Computed values

With PBEsol, we obtain for Zn$_2$C$_2$Co$_3$Ni$_3$ (space group R$\bar{3}$m) ((1,1) superlattice) a formation energy per atom of -0.07 eV/atom. Calculations on BaSrO$_4$ (space group P4/mmm) ((1,1) superlattice) with PW91 yield a CBM effective mass of 0.59 mₑ. Calculations on an atomically thin sheet of SiSSe (two monolayers in the same orientation, selenium above selenium) with r2SCAN+D3(BJ) (remark: doubtful) yield an ionization energy of 6.28 eV. With HSE06+D3(BJ), we obtain for an atomically thin sheet of BiSbSe$_3$ (180°-twisted bilayer, Se-on-Sb stacking) a theoretical band gap of 0.73 eV. Calculations on SiC$_3$ (space group P$\bar{4}$m2) with PBEsol yield a theoretical band gap of 1.22 eV. Calculations on ordered MoTe₀.₅S₀.₅Se (space group R3m) (superlattice period 1 + 1) with GW (G0W0 from PBE) yield a theoretical band gap of 0.78 eV. With PBE, we obtain for TaNbVC$_2$ (space group R3m) an atomic volume of 12.1 Å^3/atom. With PBEsol, we obtain for Zn4S2TeSe (space group P-4m2) (1 + 1 superlattice) a formation energy per atom of -0.64 eV/atom. Calculations on KNaAu$_2$ (space group P4/mmm) with MACE-MPA-0 (machine-learned potential) yield a shear modulus (VRH average) of 9.76 GPa, a polycrystalline Young's modulus (Hill) of 25.14 GPa, an elastic stiffness c11 of 22.15 GPa, an elastic stiffness c12 of 16.83 GPa, an elastic stiffness c13 of 15.15 GPa and an elastic stiffness c33 of 46.58 GPa. With PET-OMat-S (machine-learned potential), we obtain for DyLuIr$_6$B$_4$ (space group P6/mmm) ((1,1) superlattice) an elastic stiffness c44 of 126.9 GPa, a Poisson's ratio (Voigt–Reuss–Hill average) of 0.298, a polycrystalline longitudinal sound velocity of 5.082 km s⁻¹, a shear sound speed (polycrystalline) of 2.728 km s⁻¹ and a Debye temperature from elastic constants of 381.3 K. With PBEsol, we obtain for ZrTi2VSi4 (space group Pmmm) a formation energy per atom of -0.53 eV/atom. With rev-vdW-DF2, we obtain for HfSnS$_2$Se$_2$ (space group P3m1) a harmonic average of the effective mass of holes over crystal directions of 0.581 mₑ. Experimentally, Rh (Fm-3m) has a volume of 13.75 Å³/atom (diffraction). Calculations on Rh (space group Fm-3m) with PBEsol yield an atomic volume of 13.5 Å^3/atom. With LDA, we obtain for Cu2CoSn (space group Cmcm) a near-Fermi-level density of states (DOS, window half-width ≈ 0.4 eV) of 0.661 states/eV per atom and a near-E$_F$ spin polarization of -11.70 %. Calculations on SnPbSSe (space group P3m1) (2 + 2 superlattice) with PBEsol (remark: doubtful) yield a near-Fermi-level density of states (DOS, window half-width ≈ 0.4 eV) of 0.121 states/eV per atom. With HSE03, we obtain for an atomically thin sheet of moly disulfide (MoS$_2$) (double layer, 180° relative rotation, S facing a hollow of the other layer) an ionization energy of 5.74 eV. With LDA, we obtain for an atomically thin sheet of MoSeTe (180°-twisted bilayer, Se-on-Mo stacking) (remark: doubtful) an electron affinity (EA) of 3.71 eV. Calculations on ZrTiSi$_2$ (space group Pmc2$_1$) ((4,4) superlattice) with WC (remark: doubtful: the average over energy may be far from the value at the Fermi level itself, and can even change the other way) yield a near-Fermi-level density of states (DOS, window half-width ≈ 0.4 eV) of 0.380 states/eV per atom. Calculations on Co$_2$Ir$_2$NiCu$_3$ (space group P2) ((1,1) superlattice) with MACE-MPA-0 (machine-learned potential) yield a shear modulus (VRH average) of 81.38 GPa, a polycrystalline Young's modulus (Hill) of 214.4 GPa, a highest phonon frequency at q = 0 for the cell used in the calculation of 236.7 cm^-1, a Poisson's ratio (Voigt–Reuss–Hill average) of 0.317, a polycrystalline longitudinal sound velocity of 4.917 km s⁻¹ and a shear sound speed (polycrystalline) of 2.543 km s⁻¹. Calculations on K2ClI (space group C2/m) with PBEsol (remark: doubtful: it includes the strain energy of another functional's geometry) yield a formation energy per atom of -1.77 eV/atom. Calculations on TaGeSi (space group Fdd2) with PBE yield a formation energy per atom of -0.28 eV/atom. With PBE+SOC, we obtain for an atomically thin sheet of molybdenum(IV) selenide (MoSe$_2$) (two monolayers in the same orientation, selenium above selenium) an electron affinity (EA) of 3.84 eV. With r2SCAN, we obtain for CoPdNi$_2$Ge$_2$Si$_2$ (space group Pmm2) ((2,2) superlattice) a near-Fermi-level density of states (DOS, window half-width ≈ 0.4 eV) of 0.247 states/eV per atom. With HSE06, we obtain for an atomically thin sheet of tungsten(IV) sulfide (WS$_2$) an electron affinity (EA) of 3.81 eV.